Calculated properties

- orthorhombic Mn₃Te (Cmcm, No. 63): DFT (r2SCAN) V/N 18 Å³/atom
- Cu(BF4)F (P21/c): DFT (r2SCAN) largest local moment 0.75 μB, magnetic polarization J 0.00 T, ferromagnetic stabilization energy relative to the lowest competing magnetic order -22 meV per magnetic atom
- orthorhombic IrO₂ (Pbcn, No. 60): DFT-PBEsol enthalpy of formation -0.8 eV/atom; vs measured: IrO2 (P42/mnm): formation enthalpy = -57.4 kcal/mol (298 K)
- monoclinic V₂TiAl₂O₁₀ (P2₁/m, No. 11): r2SCAN+U enthalpy of formation -2.9 eV/atom
- Ti2OH (R-3m): a learned potential, at 300 K with vibrations, on a structure that the potential relaxed and DFT didn't finite-temperature volume V at 300 K (MLIP, vibrations included) 9.34 Å³/atom
- Cs2SnTe3 (C2/m): hybrid DFT (HSE06) net magnetic moment μ 0.0 μ_B/atom
- Rb3Ca2VMo2O12 (Cc): DFT (r2SCAN) calculated smallest valence-to-conduction band separation at the same k-point 3.61 eV
- monoclinic BeP₂ (P2₁/c, No. 14): DFT (r2SCAN) calculated density 2.41 g/cm³, E_compound − E_competing phases -210 meV per atom, atomisation energy per atom 3.92 eV/atom; vs measured: BeP2 (phase not stated): density = 2.49 g/cm³
- triclinic NaN₃H (P1, No. 1): HSEsol V/N 13 Å³/atom
- orthorhombic WCrO₄ (Cmmm, No. 65): r2SCAN+U V/N 11 Å³/atom
- ScWB3 (Cmcm): DFT (r2SCAN) shear elastic modulus 235 GPa, Young modulus 543 GPa
- rhombohedral NaKSb₂O₆ (R3̄, No. 148): DFT (r2SCAN) net magnetic moment μ 0.0 μ_B/atom
- tetragonal NbSc₂N₃ (I4/mmm, No. 139): DFT (r2SCAN) net magnetic moment μ 0.0 μ_B/atom
- orthorhombic Rh₂W (Pnma, No. 62): r2SCAN, intrinsic part, bands filled at 300 K σSH (r2SCAN, spin ∥ spin current) 158 ħ/e S/cm, spin Hall conductivity (r2SCAN) 152 ħ/e S/cm
- TlAgBi2Se4 (R-3m), temperature: 600, bands: hse06, carriers: electrons, doping: 19: AMSET without the carriers' screening of phonons (r2SCAN's bands fitted to HSE06's, with spin-orbit coupling) AMSET-predicted Seebeck coefficient α at 600 K for 10¹⁹ cm⁻³ electron doping -240 μV/K, peak n-type thermoelectric power factor S²σ at 600 K from AMSET 5.6 μW/(cm K²), AMSET power factor at 600 K and optimal electron doping along the most favourable axis 16.2 μW/(cm K²), AMSET n-type PF_best/PF_worst at 600 K and the optimal doping for the best axis 3.6, zT_max (n-type, 600 K, assumed κ_lat) 0.28
- cubic RhScLiSb(210) surface (F4̄3m, No. 216): DFT-PBEsol γ_surf 1.4 J m⁻²
- HgZnTe2 (R3m), temperature: 300: Boltzmann equation in PET-MAD, on a structure that the potential relaxed and DFT didn't mean LTC at 300 K (phonon Boltzmann equation, machine-learned force field) 2.11 W/(m·K), BTE-calculated κ_latt in the direction of easiest heat flow at 300 K (ML interatomic potential) 2.35 W/(m·K), Boltzmann-transport lattice thermal conductivity κl along the poorest-conducting direction at 300 K from a machine-learned force field 1.62 W/(m·K), lattice thermal conductivity anisotropy ratio κ_max/κ_min at 300 K (BTE, machine-learned potential) 1.45, Tr(κL)/3 of the isotope-pure crystal at 300 K from the phonon Boltzmann equation with an ML interatomic potential 2.13 W/(m·K), MLIP-BTE average phonon linewidth normalized by frequency at 300 K 3.69 %
- triclinic WCuO₄ (P1̄, No. 2): r2SCAN+U (remark: without LO-TO splitting) ω_max(Γ) 906 cm^-1; vs measured: highest zone-centre phonon = 905.9 cm⁻¹ (single crystal, Raman scattering)
- tetragonal SnZnBeGeAs₄(213) surface (I4̄, No. 82): DFT (r2SCAN) (remark: may be polar) γ_surf 0.9 J m⁻²
- monoclinic InCs₃As₂ (P2₁/c, No. 14): r2SCAN+rVV10 enthalpy of formation -0.6 eV/atom
- orthorhombic GaCdAsS (I2₁2₁2₁, No. 24): r2SCAN+rVV10 net magnetic moment μ 0.0 μ_B/atom
- orthorhombic V₂TiO₆ (Pmn2₁, No. 31): r2SCAN+U E_compound − E_competing phases 14 meV per atom
- rhombohedral MgY₂La (R3̄m, No. 166): DFT (r2SCAN) K0 34 GPa
- monoclinic CdCu₂GeTeS₃ (Cm, No. 8): Boltzmann equation in r2SCAN relative coherence contribution to the lattice thermal conductivity at 300 K (BTE, r2SCAN) 2.54 %, max/min LTC anisotropy at 300 K (DFT-r2SCAN + BTE) 1.23, minimum principal component of κph(300 K) from the BTE at the r²SCAN level 3.21 W/(m·K), mean relative phonon linewidth at 300 K (BTE, r2SCAN) 2.82 %, average κL (r2SCAN, 300 K) 3.59 W/(m·K)
- rhombohedral VTaMg₂O₆ (R3, No. 146): r2SCAN+U V/N 11 Å³/atom
- tetragonal Be₃MgTe₄ (I4̄2m, No. 121), temperature: 300, mass of: Mg, mass: 9.0: Boltzmann equation in r2SCAN, with Mg's mass set to 9 share of κ_lat due to interband phonon tunnelling at 300 K (r2SCAN, Boltzmann equation, mass substitution on one element) 0.70 %, Γ_4ph/Γ_total of heat-carrying phonons at 300 K (r2SCAN, BTE, mass of one element changed) 7.3 %, Λ50 at 300 K (phonon BTE, r2SCAN, mass of one element changed) 111.3 nm, r2SCAN phonon thermal conductivity in the a direction at 300 K from Boltzmann transport theory with one element's mass artificially altered 19.64 W/(m·K), κL along b at 300 K (r2SCAN, phonon BTE, modified mass for one element) 19.64 W/(m·K), lattice thermal conductivity along the c axis at 300 K (BTE, r2SCAN, one element's mass modified) 18.07 W/(m·K)
- Cd3Zn5Br16 (C2), (001) surface: r2SCAN+rVV10 γ_surf 0.2 J m⁻²
- orthorhombic Ga₂ZnGeN₄ (Pmc2₁, No. 26): DFT (r2SCAN) K0 192 GPa
- InAlTe2ICl (P3m1): r2SCAN+rVV10 with independent particles and HSE06's gap, at 589 nm double refraction at 589 nm (if that is longer than the direct-gap wavelength) 0.161, real part of the refractive index at 589 nm (provided the direct gap exceeds the photon energy) 2.54
- orthorhombic Co₂As (Amm2, No. 38), double counting: fixed, bands: r2scan, kelvin: 600: r2SCAN+DMFT at 600 K with a fixed double counting relative change in resistivity for a tenfold reduction in the assumed scattering rate 43 %, paramagnetic DMFT electronic thermal conductivity at 600 K 11.3 W/(m·K)
- monoclinic ScSe₂ (C2/m, No. 12): r2SCAN+rVV10 V/N 24 Å³/atom
- tetragonal Ca₄LiNaSb₂O₂ (P4/mmm, No. 123): r2SCAN+rVV10 V/N 20 Å³/atom